DFT results

We ran PET-OMat-S (machine-learned potential) on NiPd2PtSi4 (Pm) and found that its V/N is 14.4 Å³/atom.
We ran MACE-MPA-0+D3(BJ) (machine-learned potential) on AlInSe3 (R32) and found that its stiffness matrix element C44 is 16.57 GPa, its ν_VRH is 0.368, its longitudinal sound velocity vl (polycrystalline) is 4.202 km/s, its transverse sound velocity vt of the polycrystalline aggregate is 1.922 km/s and its elastic-constant Debye temperature TD is 227.6 K.
When AsLiSe2 (C2/m) is calculated with r²SCAN+D3(BJ), the computed bandgap is 0.48 eV. Measurements on AsLiSe2 (Cc) find a band gap of 1.11 eV (powder).
We ran DFT-PBE on B3In4P7 (R3m) and found that its formation energy from the elements is 0.14 eV atom⁻¹.
When Br6Cs2LiSb (P4/mmm) is calculated with DFT-PBEsol, the computed bandgap is 0.00 eV.
We ran DFT-PBE on Si4TaTiZr2 (Pmm2) (+2.4% uniaxial strain parallel to [010]) and found that its lattice parameter along the a axis is 3.710 Å, its b lattice parameter is 7.785 Å, its c lattice constant is 4.635 Å, its ρ is 6.495 g/cm3, its average nearest-neighbour interatomic distance is 2.653 Å and its d_min(Si–first shell) is 2.603 Å.
We ran DFT-r2SCAN on Ba3HfO9Sn2 (P4/mmm) ((001) plane strained biaxially by -2%) and found that its lattice parameter along the a axis is 4.068 Å, its c lattice constant is 12.55 Å, its ρ is 7.768 g/cm3, its average nearest-neighbour interatomic distance is 2.213 Å, its d_min(Ba–first shell) is 2.876 Å and its d_max from Ba to its first coordination shell is 2.930 Å.
We ran DFT-PBEsol on SrEuRu4Al6 (P6/mmm) and found that its net magnetization is 0.63 Bohr magnetons per atom.
When Sr2IrCoO6 (P-1) is calculated with PBE+U, the formation energy from the elements is -2.12 eV atom⁻¹.
When Fe2LaO6Sr (P4/mmm) (+2% uniaxial strain parallel to [001]) is calculated with optB88-vdW, the net magnetization is 0.63 Bohr magnetons per atom.
We ran MACE-MPA-0 (machine-learned potential) on In2NP (P3m1) and found that its formation energy from the elements is 0.03 eV atom⁻¹.
When Hf2N4Si (Cc) is calculated with DFT-PBE, the V/N is 11.7 Å³/atom.